PbFCl-type LaSeF by DFT-r2SCAN -> ρ 6.350 g/cm³, average nearest-neighbour interatomic distance 2.763 Å, lattice parameter a 4.157 Å, lattice constant c 7.168 Å, ⟨dNN⟩ (La site, 4-fold coordination) 2.602 Å; vs lab value: a = 4.14, c = 7.17 Å (powder XRD)
IrSi2 in Cmce by DFT-r2SCAN -> ρ 9.356 g/cm³, average nearest-neighbour interatomic distance 2.413 Å, lattice parameter a 11.14 Å, cell parameter along the b axis 5.630 Å, lattice constant c 5.624 Å, ⟨dNN⟩ (Ir site, 9-fold coordination) 2.519 Å
ZrTi3Ag4In4 in P-43m by DFT-HSE06 -> ρ 7.338 g/cm³, average nearest-neighbour interatomic distance 2.731 Å, lattice parameter a 6.339 Å, Zr–neighbour distance averaged over the 4 closest atoms 2.787 Å, Ti–neighbour distance averaged over the 4 closest atoms 2.731 Å
mercury telluride (HgTe) in C222, orthorhombic by DFT-r2SCAN -> ρ 8.581 g/cm³, average nearest-neighbour interatomic distance 2.879 Å, Hg–neighbour distance averaged over the 4 closest atoms 2.879 Å; vs lab value: HgTe (F-43m): density 8.17 g/cm³
yttrium scandium germanide (YSc3Ge4) in Cm, monoclinic by DFT-r2SCAN -> ρ 5.327 g/cm³, average nearest-neighbour interatomic distance 2.715 Å, lattice parameter a 8.186 Å, cell parameter along the b axis 7.634 Å, lattice constant c 5.524 Å, ∠(a, c) of the conventional cell 111.8 °
Cs2RbKCl4 in P2/m by DFT-r2SCAN -> ρ 2.899 g/cm³, average nearest-neighbour interatomic distance 3.301 Å, lattice parameter a 8.207 Å, cell parameter along the b axis 4.737 Å, lattice constant c 8.302 Å, ∠(a, c) of the conventional cell 109.2 °
Na2HgBr2I2 in P1 by DFT-HSE06 -> ρ 3.739 g/cm³, average nearest-neighbour interatomic distance 2.760 Å, lattice parameter a 6.499 Å, cell parameter along the b axis 6.568 Å, lattice constant c 8.124 Å, ⟨dNN⟩ (Na site, 4-fold coordination) 2.980 Å
intermetallic MgScAuPt in P4mm, tetragonal by DFT-r2SCAN -> ρ 10.85 g/cm³, average nearest-neighbour interatomic distance 2.807 Å, lattice parameter a 3.295 Å, lattice constant c 6.505 Å, ⟨dNN⟩ (Au site, 14-fold coordination) 3.053 Å
C1 Si7 in Cm, monoclinic by DFT-r2SCAN -> ρ 2.502 g/cm³, average nearest-neighbour interatomic distance 2.134 Å, lattice parameter a 12.14 Å, cell parameter along the b axis 3.642 Å, lattice constant c 6.359 Å, ∠(a, c) of the conventional cell 100.0 °
cesium rubidium bromide (CsRb2Br3) in P-3m1, trigonal by DFT-HSE06 -> ρ 3.369 g/cm³, average nearest-neighbour interatomic distance 3.527 Å, lattice parameter a 5.016 Å, lattice constant c 12.30 Å, ⟨dNN⟩ (Br site, 6-fold coordination) 3.549 Å
yttrium scandium nitride (Y2ScN2) in Cm, monoclinic by DFT-r2SCAN -> ρ 4.894 g/cm³, average nearest-neighbour interatomic distance 2.312 Å, lattice parameter a 17.95 Å, cell parameter along the b axis 3.405 Å, lattice constant c 5.895 Å, ∠(a, c) of the conventional cell 109.1 °
Br3 Ca1 Cl3 Mg1 Tl2 in P1, triclinic by DFT-PBEsol -> ρ 4.832 g/cm³, average nearest-neighbour interatomic distance 2.696 Å, lattice parameter a 7.042 Å, cell parameter along the b axis 7.224 Å, lattice constant c 7.374 Å, Cl–neighbour distance averaged over the 2 closest atoms 2.569 Å
K1 Li2 P1 S4 in I-42m, tetragonal by DFT-r2SCAN -> ρ 2.055 g/cm³, average nearest-neighbour interatomic distance 2.306 Å, lattice parameter a 6.497 Å, lattice constant c 8.123 Å, ⟨dNN⟩ (P site, 4-fold coordination) 2.052 Å
Hf2 Mg3 Pd3 Ti1 Zr3 in Cmm2, orthorhombic by DFT-r2SCAN -> ρ 7.602 g/cm³, average nearest-neighbour interatomic distance 2.821 Å, lattice parameter a 4.578 Å, cell parameter along the b axis 13.74 Å, lattice constant c 7.438 Å, Hf–neighbour distance averaged over the 13 closest atoms 3.037 Å
rubidium gold chloride (Rb4AuCl3) in Pm-3m, cubic by DFT-HSE06 -> ρ 3.439 g/cm³, average nearest-neighbour interatomic distance 3.389 Å, lattice parameter a 6.779 Å, ⟨dNN⟩ (Rb site, 6-fold coordination) 3.389 Å
MnCo2Sn in Fm-3m, +1.5% biaxial strain in the (001) plane by DFT-r2SCAN -> ρ 9.055 g/cm³, average nearest-neighbour interatomic distance 2.590 Å, minimum first-shell distance around Mn 2.590 Å, first-shell Mn bond distance (max.) 2.590 Å, strain component in the direction normal to (001) -1.536 %
intermetallic Y6Zn3HgIn2 in I4mm, tetragonal by DFT-r2SCAN -> ρ 6.575 g/cm³, average nearest-neighbour interatomic distance 3.132 Å, lattice parameter a 5.086 Å, lattice constant c 22.65 Å, Zn–neighbour distance averaged over the 14 closest atoms 3.332 Å, Hg–neighbour distance averaged over the 14 closest atoms 3.364 Å
gallium telluride (Ga2Te3) in R-3m, rhombohedral by r2SCAN+rVV10 -> ρ 6.527 g/cm³, average nearest-neighbour interatomic distance 2.774 Å, lattice parameter a 4.052 Å, lattice constant c 28.03 Å, ⟨dNN⟩ (Ga site, 6-fold coordination) 2.851 Å; vs lab value: Ga2Te3 (sphalerite, F-43m): density 5.75 g/cm³
Hf2Zr4Ga3N3 in P1 by DFT-r2SCAN -> ρ 8.466 g/cm³, average nearest-neighbour interatomic distance 2.401 Å, lattice parameter a 5.595 Å, cell parameter along the b axis 5.597 Å, lattice constant c 7.281 Å, Hf–neighbour distance averaged over the 3 closest atoms 2.230 Å
aluminum telluride (AlTe) in Fm-3m, cubic, +0.75% [001] uniaxial strain by DFT-r2SCAN -> ρ 5.129 g/cm³, average nearest-neighbour interatomic distance 2.916 Å, minimum first-shell distance around Al 2.916 Å, first-shell Al bond distance (max.) 2.942 Å, average transverse strain -0.154 %
Ge2 Mg1 O6 Ru1 in C2/m, monoclinic by DFT-PBEsol -> ρ 5.582 g/cm³, average nearest-neighbour interatomic distance 1.881 Å, lattice parameter a 9.775 Å, cell parameter along the b axis 5.187 Å, lattice constant c 4.726 Å, ∠(a, c) of the conventional cell 114.5 °
CaYZn2 in Fm-3m by DFT-r2SCAN -> ρ 4.663 g/cm³, average nearest-neighbour interatomic distance 3.109 Å, lattice parameter a 7.179 Å, ⟨dNN⟩ (Zn site, 8-fold coordination) 3.109 Å
La4SeS3Cl4 in Pm by DFT-r2SCAN -> ρ 4.949 g/cm³, average nearest-neighbour interatomic distance 2.927 Å, lattice parameter a 7.501 Å, cell parameter along the b axis 4.315 Å, lattice constant c 9.044 Å, ∠(a, c) of the conventional cell 90.18 °
rubidium sodium lithium antimonide (RbNaLiSb) in R3m, rhombohedral by DFT-HSE06 -> ρ 2.759 g/cm³, average nearest-neighbour interatomic distance 3.108 Å, lattice parameter a 5.059 Å, lattice constant c 19.32 Å, ⟨dNN⟩ (Sb site, 6-fold coordination) 3.003 Å
magnesium zinc indium oxide (MgZn2In2O6) in R3m, rhombohedral by DFT-HSE06 -> ρ 5.704 g/cm³, average nearest-neighbour interatomic distance 2.003 Å, lattice parameter a 3.414 Å, lattice constant c 41.58 Å, ⟨dNN⟩ (Mg site, 4-fold coordination) 2.013 Å
aluminum sulfide (AlS) in Pnnm, orthorhombic by DFT-PBEsol -> ρ 2.170 g/cm³, average nearest-neighbour interatomic distance 2.297 Å, lattice parameter a 5.389 Å, cell parameter along the b axis 9.314 Å, lattice constant c 3.600 Å, ⟨dNN⟩ (Al site, 4-fold coordination) 2.374 Å
indium aluminum nitride (InAl2N3) in I-4m2, tetragonal by DFT-PBEsol -> ρ 4.872 g/cm³, average nearest-neighbour interatomic distance 1.947 Å, lattice parameter a 3.233 Å, lattice constant c 13.74 Å, ⟨dNN⟩ (Al site, 4-fold coordination) 1.914 Å
Cd1 S3 Te1 Zn3 in P3m1, trigonal by DFT-r2SCAN -> ρ 4.765 g/cm³, average nearest-neighbour interatomic distance 2.402 Å, lattice parameter a 4.023 Å, lattice constant c 13.23 Å, ⟨dNN⟩ (Cd site, 4-fold coordination) 2.519 Å
Sr2BaIn in P4mm by DFT-r2SCAN -> ρ 3.746 g/cm³, average nearest-neighbour interatomic distance 3.720 Å, lattice parameter a 4.244 Å, lattice constant c 10.52 Å, ⟨dNN⟩ (In site, 8-fold coordination) 3.577 Å
aluminum indium selenide (Al3InSe4) in Pm-3m, cubic by DFT-r2SCAN -> ρ 4.913 g/cm³, average nearest-neighbour interatomic distance 2.786 Å, lattice parameter a 5.571 Å, In–neighbour distance averaged over the 6 closest atoms 2.786 Å, Al–neighbour distance averaged over the 6 closest atoms 2.786 Å
intermetallic LaCo2Ga2 in I4/mmm, tetragonal by DFT-r2SCAN -> ρ 7.635 g/cm³, average nearest-neighbour interatomic distance 2.528 Å, lattice parameter a 4.150 Å, lattice constant c 10.01 Å, ⟨dNN⟩ (Co site, 4-fold coordination) 2.347 Å
Zn2Si2Bi3Sb in C2 by DFT-PBEsol -> ρ 6.622 g/cm³, average nearest-neighbour interatomic distance 2.636 Å, lattice parameter a 13.66 Å, cell parameter along the b axis 6.219 Å, lattice constant c 6.174 Å, ∠(a, c) of the conventional cell 116.5 °